DFT (r2SCAN) gives Rb2NaIrBr6 (#164) a B_0 of 10 GPa.

DFT (r2SCAN) predicts that BaPbF4 (#166) has a formation energy of -3.36 eV per atom.

DFT (r2SCAN) gives Sr2CuO2F2 (Cmce) a maximum local magnetic moment of 0.50 μB, a saturation magnetization of 0.00 T and an energy gain of the FM state over the most stable alternative spin configuration of -74.1 meV per magnetic atom.

hybrid DFT (HSE06) gives rhombohedral perovskite mercury titanate (#161) a calculated E_g^dir of 2.79 eV.

HSEsol gives CaLuCuS3 (P21/m) an average volume per atom of 20.1 Å³ per atom.

DFT (r2SCAN) predicts that Cs2AgMnCl5 (Pmn21) has a density ρ of 3.50 g/cc, an energy relative to competing phases of 46 meV atom⁻¹ and an E_coh of 3.25 eV per atom.

DFT-PBE gives FeSn2 (I4/mcm) a formation energy of 0.01 eV per atom.

DFT (r2SCAN) gives Fe3NiZnB4 (#44) a maximum local magnetic moment of 2.06 μB, a saturation magnetization of 0.84 T, an absolute spin polarisation at the Fermi level of 28 % and an energy gain of the FM state over the most stable alternative spin configuration of 8.7 meV per magnetic atom.

DFT (r2SCAN) predicts that TaV2Si (#8) has a density ρ of 9.12 g/cc, an E_coh of 5.90 eV per atom and a DOS at E_F of 0.76 per eV per atom.

DFT (r2SCAN) predicts that KRhSb (#129) has a net spin moment of 0.06 μB/atom.

DFT (r2SCAN) gives NiS2 (nickel disulphide) (#58) a maximum spin polarization of the current over all directions of 0.0 %, a maximal altermagnetic spin-splitting energy of 0.00 eV, a mean altermagnetic band splitting of 0.000 eV and an energy by which the lowest altermagnetic ordering is favored over its best non-AM competitor of -45.5 meV per magnetic atom.

r2SCAN+rVV10 gives AcAuN (#12) a formation energy of -0.88 eV per atom.

DFT (r2SCAN) gives BaNiBi3 (#194) a net spin moment of 0.00 μB/atom.

DFT (r2SCAN) gives cubic perovskite caesium cadmium bromide (#221) a B_0 of 29 GPa.

r2SCAN+U predicts that K3V5O14 (P31m) has an average volume per atom of 14.9 Å³ per atom. Measurements on it find a volume of 14.72 Å³/atom (100 K, diffraction).

r2SCAN+D4 predicts that SiClF3 (trifluorochlorosilane) (#160) has an average volume per atom of 20.0 Å³ per atom.